Simulation summary

NiAs-type NiS was studied in DFT-r2SCAN, where its a equals 3.413 Å, its cell length c equals 5.215 Å, its mass density equals 5.730 g/cm³, its mean NN distance equals 2.363 Å and its shortest interatomic distance equals 2.363 Å. Measurements on NiS (P63/mmc) find a = 3.43, c = 5.33 Å (B8, high-temperature modification) and a density of 5.5 g/cm³ (NiAs type). trigonal H2NiO2 (space group No. 164) was studied in rev-vdW-DF2, where its a equals 3.143 Å and its cell length c equals 4.445 Å. In the lab, it shows a = 3.126, c = 4.593 Å (deuterated, Ni(OD)2, neutron powder diffraction). N substituting for O (site 3 of 4) in TiO2(B) (space group C2/m) (6.25% N) was studied in DFT-PBE, where its a equals 12.27 Å, its lattice parameter b equals 3.754 Å, its cell length c equals 6.671 Å, its average of the 2 shortest interatomic distances from the doping site equals 1.884 Å and its relative variation of the volume per atom equals 0.858 %. A Pb substitutional on Sr (Pb_Sr) in tetragonal SrF2 (space group No. 139) (doped at 1 in 8, biaxially strained by -2.25% in the (001) plane) was studied in DFT-PBEsol, where its a equals 3.987 Å, its cell length c equals 5.885 Å, its average of the 8 shortest interatomic distances from the doping site equals 2.511 Å and its relative variation of the volume per atom equals 0.594 %. Within DFT-PBEsol, Hf2TiSnO8 (space group Immm) is found to have an a of 6.300 Å, a lattice parameter b of 6.686 Å and a cell length c of 6.741 Å. Within DFT-PBEsol, tetragonal ordered K0.5Rb0.5H (space group No. 123) is found to have an a of 3.432 Å and a cell length c of 6.872 Å. cubic CoPtAgAl (space group No. 216) was studied in DFT-PBEsol, where its a equals 6.064 Å, its mass density equals 11.58 g/cm³, its mean NN distance equals 2.626 Å and its shortest interatomic distance equals 2.626 Å. An As substitutional on Te (As_Te) (site 1 of 2) in trigonal Mg3STe2 (space group No. 156) (substitution level 1/8) was studied in DFT-PBEsol, where its a equals 4.291 Å, its cell length c equals 10.85 Å, its average of the 4 shortest interatomic distances from the doping site equals 2.580 Å and its relative variation of the volume per atom equals -2.082 %. A freestanding sheet of TiNI was studied in DFT-PBEsol, where its a equals 3.489 Å, its lattice parameter b equals 3.939 Å and its distance between the outermost atomic planes equals 5.726 Å. Within DFT-r2SCAN, tetragonal CdZnIn4O8 (space group No. 119) is found to have an a of 6.429 Å and a cell length c of 9.090 Å. Within DFT-PBE, cubic perovskite RbMgF3 (space group Pm-3m) is found to have an a of 4.123 Å, a mass density of 3.952 g/cm³, a mean NN distance of 2.232 Å and a mean interatomic distance between rubidium and its 12 nearest neighbouring atoms of 2.915 Å. orthorhombic VNbO4 (space group No. 44) was studied in DFT-PBEsol, where its a equals 3.946 Å, its lattice parameter b equals 6.147 Å and its cell length c equals 8.672 Å. Within PBE+D3(BJ), orthorhombic ordered WS1.5Se0.5 (space group No. 26) is found to have an a of 3.184 Å, a lattice parameter b of 5.509 Å, a cell length c of 12.33 Å, a mass density of 8.338 g/cm³, a mean NN distance of 2.427 Å and an average layer spacing d_avg of 6.164 Å. Within DFT (LDA), marcasite-type FeSe2 (space group Pnnm) is found to have an a of 4.696 Å, a lattice parameter b of 5.657 Å, a cell length c of 3.524 Å, a mass density of 7.584 g/cm³, a mean NN distance of 2.313 Å and a shortest interatomic distance of 2.313 Å. Experiment gives it a = 4.783, b = 5.777, c = 3.579 Å (50 K, diffraction, on the paper's own axes) and a density of 7.134 g/cm³ (300 K). cubic BaSnO3 (space group Pm-3m) was studied in DFT-PBEsol, where its a equals 4.128 Å. As measured, BaSnO3 (Pm-3m) has a = 4.109 Å (cubic perovskite). Within DFT-PBE, monoclinic ordered Mg0.2Hg0.8S (space group No. 8) is found to have an a of 7.284 Å, a lattice parameter b of 4.205 Å and a cell length c of 17.28 Å. Within DFT-r2SCAN, Au substituting for Cd in cubic perovskite CsCdBr3 (space group Pm-3m) (14.3% Au) is found to have an a of 5.553 Å, an average of the 6 shortest interatomic distances from the doping site of 2.763 Å and a relative variation of the volume per atom of 0.427 %. Within DFT-PBEsol, a Ga substitutional on Ge (Ga_Ge) in monoclinic ordered TiSi0.5Ge0.5 (space group No. 10) ((001) biaxial strain ε∥ = +1.5% (ordered-cell indexing), 1 of 6 sublattice sites) is found to have an a of 2.866 Å, a lattice parameter b of 3.828 Å, a cell length c of 5.556 Å, an average of the 12 shortest interatomic distances from the doping site of 2.787 Å and a relative variation of the volume per atom of -0.236 %. tetragonal Cu2CdSiSe4 (space group No. 82) was studied in DFT-PBEsol, where its a equals 5.607 Å and its cell length c equals 11.24 Å. Within DFT-PBEsol, rhombohedral InAlAsSb (space group No. 160) is found to have an a of 4.299 Å and a cell length c of 21.28 Å. A Pb substitutional on Sc (Pb_Sc) in monoclinic ordered Sc0.25In0.75N (space group No. 6) (substitution level 1/4) was studied in DFT-r2SCAN, where its a equals 5.709 Å, its lattice parameter b equals 3.561 Å, its cell length c equals 6.154 Å, its average of the 4 shortest interatomic distances from the doping site equals 2.250 Å and its relative variation of the volume per atom equals 1.909 %. Within DFT-r2SCAN, monoclinic Ti2Ta2Si3Ge (space group No. 6) is found to have an a of 4.663 Å, a lattice parameter b of 3.519 Å and a cell length c of 7.622 Å. A Ga substitutional on Sn (Ga_Sn) in rhombohedral K2Sn2O3 (substitution level 1/8) was studied in DFT-PBE, where its a equals 6.122 Å, its cell length c equals 14.46 Å, its average of the 3 shortest interatomic distances from the doping site equals 1.891 Å and its relative variation of the volume per atom equals -0.810 %. Within PBE+D3(BJ), a Re substitutional on Mo (Re_Mo) in trigonal WMoS3Se (space group No. 156) (substitution level 1/4) is found to have an a of 3.165 Å, a cell length c of 12.26 Å, an average of the 6 shortest interatomic distances from the doping site of 2.457 Å and a relative variation of the volume per atom of -1.097 %. Within DFT-PBE, C54 TiSi2 (space group No. 70) is found to have an a of 4.806 Å, a lattice parameter b of 8.267 Å, a cell length c of 8.557 Å, a mass density of 4.065 g/cm³, a mean NN distance of 2.541 Å and a shortest interatomic distance of 2.533 Å. Experimentally, TiSi2 (Fddd) has a = 4.8, b = 8.27, c = 8.55 Å (quoted from Rosenkranz and Frommeyer, on the paper's own axes) and a density of 4.02 g/cm³ (orthorhombic, 293 K). Within DFT-PBE, trigonal Pt2Al3 (space group No. 164) is found to have an a of 4.235 Å and a cell length c of 5.243 Å. In the lab, it shows a = 4.209 Å (hexagonal). Within DFT-PBEsol, orthorhombic Hf2Ta3C5 (space group No. 71) is found to have an a of 3.182 Å, a lattice parameter b of 4.503 Å, a cell length c of 15.91 Å, a mass density of 13.98 g/cm³, a mean NN distance of 2.232 Å and a shortest interatomic distance of 2.220 Å. Within DFT-PBEsol, a Bi substitutional on Mg (Bi_Mg) in rhombohedral MgInAlO4 (space group No. 160) (substitution level 1/4) is found to have an a of 3.325 Å, a cell length c of 26.07 Å, an average of the 4 shortest interatomic distances from the doping site of 2.228 Å and a relative variation of the volume per atom of 6.082 %. K3Au3Sb2 (space group R-3m) was studied in DFT-PBE, where its a equals 6.358 Å, its cell length c equals 21.79 Å, its mass density equals 6.216 g/cm³, its mean NN distance equals 3.070 Å and its mean interatomic distance between potassium and its 14 nearest neighbouring atoms equals 3.840 Å. Experiment gives K3Au3Sb2 (R-3m) a = 6.198, c = 21.52 Å (diffraction). A Ga substitutional on Si (Ga_Si) (next to 4 Ni) in orthorhombic CoNi3Si8 (space group No. 47) (substitution level 1/16) was studied in DFT-PBEsol, where its a equals 3.787 Å, its lattice parameter b equals 5.354 Å, its cell length c equals 7.605 Å, its average of the 4 shortest interatomic distances from the doping site equals 2.382 Å and its relative variation of the volume per atom equals 0.455 %. Within r2SCAN+D3(BJ), an As substitutional on S (As_S) in trigonal NbMoSSe3 (space group No. 156) (substitution level 1/4) is found to have an a of 3.369 Å, a cell length c of 12.66 Å, an average of the 3 shortest interatomic distances from the doping site of 2.539 Å and a relative variation of the volume per atom of 0.799 %. Within DFT-PBEsol, a Si substitutional on Al (Si_Al) in rhombohedral In2GaAlO6 (space group No. 146) (substitution level 1/4) is found to have an a of 5.222 Å, a cell length c of 13.55 Å, an average of the 6 shortest interatomic distances from the doping site of 1.835 Å and a relative variation of the volume per atom of 0.216 %.